The (100) surface of HInO2 [Pmn21] (6.6 Å film) was studied in PBEsol, where its vertical distance between the film's topmost and bottommost nuclei equals 5.332 Å and its separation of the closest pair of atoms equals 1.063 Å. Within LDA, the (100) surface of InGaTe5 [I-4] (7.9 Å film) is found to have an electron affinity χ of 4.36 eV. The (110) surface of Ge2N2O [Imm2] (8.8 Å film) was studied in PBE, where its electron affinity χ equals 5.12 eV. Within TPSS, ordered In0.25Ga0.25Al0.5Sb [I-42m] is found to have an average volume per atom of 31.1 Å³ per atom. Within r2SCAN, Ca3MgF8 (calcium magnesium fluoride) [Pm-3m] is found to have a formation energy of -4.09 eV per atom. A Sn atom occupying an As lattice site in anti-Ruddlesden–Popper Ca4As2O (10% Sn) was studied in PBE0 (remark: doubtful), where its computed maximum gap around the Fermi energy equals 1.094 eV. ordered Ge0.5Si0.5O2 [C2] was studied in SCAN, where its computed band gap E_g equals 4.98 eV. A neutral Cu interstitial in Pt4SSe3Te4 [P3m1] (36-atom cell) was studied in PBE+D3(BJ), where its max. displacement of host atoms equals 0.153 Å. tetragonal BaFe2As2 [I4/mmm] was studied in CHGNet 0.3.0 (machine-learned potential), where its average volume per atom equals 20.1 Å³ per atom. Experiment gives it a volume of 20.43 Å³/atom (293 K, diffraction). Within PBE, Sn4GeSi4C3 [Cm] (remark: doubtful: the cell and its end members may not have kept one structure) is found to have an energy of mixing ΔE_mix (reference states: Ge5Si4C3 and Sn5Si4C3, both in space group Cm) of -14.80 meV/atom. S substituting for Br in InOBr [Pmmn] (12.5% S) was studied in PBE0@PBE (remark: doubtful), where its computed maximum gap around the Fermi energy equals 2.369 eV. Within PBE, GdYSb2 (gadolinium yttrium antimonide) [R-3m] is found to have a computed band gap E_g of 0.00 eV. Within PET-MAD-S 1.6 (machine-learned potential), copper indium oxide [R3m] is found to have an average volume per atom of 13.5 Å³ per atom. As measured, CuInO2 (R-3m) has a volume of 13.60 Å³/atom (diffraction). ordered Hf0.5Ti0.5SnO4 [P3m1] was studied in PBE (remark: doubtful), where its average electron effective mass equals 2.70 m0. The (110) surface of zinc-blende gallium nitride (6.4 Å film) was studied in PBEsol, where its computed band gap E_g equals 1.64 eV. In the lab, bulk GaN (zincblende, F-43m) shows a band gap of 3.28 eV. Within HSE06, a 2D form of Si4H (with Br for the outermost H) is found to have a computed band gap E_g of 1.24 eV. Within AM05, ordered In0.625Ga0.125Al0.25P0.75Sb0.25 [Pm] is found to have an average volume per atom of 26.0 Å³ per atom. Within PBE, ordered In0.5Al0.25Ga0.25As0.25Sb0.75 [Amm2] (remark: doubtful: it includes the strain energy of another functional's geometry) is found to have an energy of mixing ΔE_mix (reference states: In2Ga2AsSb3 and In2Al2AsSb3, both in space group Amm2) of 5.949 meV/atom. Within PBEsol, Si substituting for B in a sheet of BAs (1 in 16) is found to have a valence band maximum below the vacuum level of 4.89 eV. Within PBE, a Te atom occupying a Cl lattice site in zinc-blende copper(I) chloride [F-43m] (1 in 16) is found to have a lattice parameter along the a axis of 5.471 Å, a ⟨d_NN⟩ (dopant site, 4-fold coordination) of 2.462 Å and a volume change per atom of 2.530 %. Within LDA, the (100) surface of In2GaAl3As6 (indium gallium aluminum arsenide) [C2/m] (20.4 Å film) is found to have a work function φ of 4.68 eV. A 2D form of Bi4Sb2Se9 was studied in PBE+D3(BJ) (remark: doubtful: it includes the strain energy of another functional's geometry), where its enthalpy of mixing from the two-dimensional end members Sb2Se3 and Bi2Se3 of the same structure type equals -1.377 meV/atom. Within r2SCAN, NbMo3C2N2 [P3m1] (under +1.2% of biaxial strain in the (0001) plane) is found to have a mean density of states in a window of roughly ±0.4 eV centred on E_F of 0.297 states/eV per atom. Within PBE, the (110) surface of zinc-blende Si0.5Ge0.5 (9.9 Å film, hydrogen-capped) is found to have a nucleus-to-nucleus film thickness excluding hydrogen atoms of 7.866 Å and a smallest separation between two non-hydrogen atoms of 2.410 Å.